| Formula | Space group | Case | measured | Method | Remark | Result |
|---|---|---|---|---|---|---|
| Nb2Tl4S11 | P-1, No. 2 | - | - | RPBE | it relaxed far from the starting structure | theoretical energy band gap 1.42 eV |
| RhGe | Pnma, No. 62 | - | formation enthalpy = -110 kJ/mol, or -0.59 eV per atom (by direct synthesis calorimetry) | DFT-r2SCAN | - | formation enthalpy -0.56 eV atom⁻¹ |
| alpha-B6O | - | - | - | SCAN | - | theoretical minimum direct band gap 2.18 eV |
| defect chalcopyrite In2HgSe4 | - | - | band gap = 1.58 eV (experimental column of Table 2) | rev-vdW-DF2 | - | theoretical energy band gap 0.44 eV |
| Sn5Cu6 | C2/c, No. 15 | - | bulk modulus = 84.4 GPa (ultrasonic pulse-echo) | optB86b-vdW | - | K_0 86 GPa |
| CsCl-type TlI | Pm-3m | - | a = 4.2 Å (cP2) | SCAN | - | lattice parameter a 4.226 Å |
| K3YF6 | P21/c | - | - | r2SCAN+rVV10 | the highest of several in any direction | longitudinal-optical (LO) phonon frequency at the Brillouin zone center 477 cm⁻¹ |
| Sc2CdS4 thiospinel | - | - | - | r2SCAN0 | - | cell volume per atom 22.2 Å^3/atom |
| cubic Laves phase Zn2Hf | - | - | - | PBE0 | - | Hf spin magnetic moment m_s 0.57 μB |
| alunite (KAl3S2O14H6) | - | - | formation enthalpy = -5169.8 kJ/mol, or -2.0608 eV/atom (alunite, 298 K, synthetic, almost stoichiometric) | r2SCAN0 | - | formation enthalpy -2.05 eV atom⁻¹ |
| SmCrO3 | Pnma | - | - | HSE06+D3 | 4f levels left out | theoretical energy band gap 4.43 eV |
| Al2ZnO4 spinel | Fd-3m, No. 227 | r2SCAN-optimized structure | - | PBE0 | - | theoretical minimum direct band gap 6.72 eV |
| ZrSi2 | Cmcm | - | formation enthalpy = -162 kJ/mol | rev-vdW-DF2 | - | formation enthalpy -0.68 eV atom⁻¹ |
| La5Ge3 | P6_3/mcm, No. 193 | - | - | PET-OMat (a learned potential that was trained on PBE), at its own relaxed structure and not DFT's | - | cell volume per atom 30.5 Å^3/atom |
| rock-salt CaSe | Fm-3m | - | highest zone-centre phonon = 168 cm⁻¹ (single crystal, infrared reflection) | B3LYP | without LO-TO splitting | highest Γ-point phonon frequency 164 cm⁻¹ |
| alpha-InCl | P2_13, No. 198 | - | a = 12.373 Å (β (yellow, cubic)) | revTPSS | - | lattice parameter a 12.154 Å |
| Co3S4 | Fd-3m | - | - | OFR2 | in its own antiferromagnetic order | total magnetic moment per atom 0.00 μ_B/atom |
| double perovskite TaAlCa2O6 | - | - | - | HSE06+D3 | - | formation enthalpy -3.28 eV atom⁻¹ |
| delta-AlO2H | Pmn2_1, No. 31 | - | - | PBE0 | - | elastic constant C33 344 GPa; elastic constant C44 161 GPa; elastic constant C66 128 GPa |
| CuBiOSe | P4/nmm, No. 129 | - | - | r2SCAN0 | - | theoretical minimum direct band gap 2.15 eV |
| ThSi2-type BaGe2 | I4_1/amd, No. 141 | - | volume = 27.76 Å³/atom (diffraction) | DFT-r2SCAN | - | cell volume per atom 28.2 Å^3/atom |
| rocksalt LaTe | Fm-3m, No. 225 | - | - | DFT-HSE06 | - | elastic constant C33 152 GPa; elastic constant C44 8.4 GPa; elastic constant C66 8.4 GPa |
| 1T-SnSe2 | - | - | a = 3.811, c = 6.137 Å (powder X-ray diffraction) | LAK | - | lattice parameter a 3.905 Å; c lattice constant 6.456 Å |
| oldhamite (CaS) | - | - | static permittivity = 9.3 | revPBE | - | static k value 12.8 |